Calculated properties

Formula; Space group; Case; Functional; Remark; Result; measured
triclinic ordered Sb₂Se₀.₅Te₂.₅; P1, #1; -1% equibiaxial strain in (010); PBE+D3(BJ); doubtful: it relaxed to a cell whose proportions differ from the given one's by over 8%; "E_strain 1.109 meV atom⁻¹; mean in-plane stress σ_∥ (positive = tensile) -0.599 GPa"; -
monoclinic ordered Ge₀.₂₅Sn₀.₇₅; C2/m, #12; at 2 GPa; DFT-r2SCAN; -; mean density of states in a window of roughly ±0.2 eV centred on E_F 0.042 states/eV per atom; -
hcp Hf; P63/mmc; -1.5% biaxial strain in the (10-10) plane; DFT-r2SCAN; -; cell volume per atom 21.8 A^3/atom; unstrained Hf (P63/mmc): volume 22.35 Å³/atom (diffraction)
hcp Mg; -; -; DFT-r2SCAN; -; cell volume per atom 22.4 A^3/atom; volume 23.79 Å³/atom (diffraction)
cubic double perovskite Sr₂ZnWO₆; -; at 2 GPa; DFT-r2SCAN; -; cell volume per atom 12.5 A^3/atom; Sr2ZnWO6 (Fm-3m) at ambient pressure: volume 12.59 Å³/atom (diffraction)
orthorhombic NbW₂Mo; Pmmm, #47; sheared by +2.25% between the [100] and [001] axes; DFT-PBE; -; "mean density of states in a window of roughly ±0.2 eV centred on E_F 0.416 states/eV per atom; average v_F 7.707 10⁵ m/s"; -
trigonal InGaAlN₃; P3m1, #156; -0.75% equibiaxial strain in (11-20); DFT-PBE; -; cell volume per atom 10.3 A^3/atom; -
orthorhombic MgCd₃S₂Se₂; Amm2, #38; -; SevenNet-0 (machine-learned potential); -; enthalpy of formation -0.80 eV per atom; -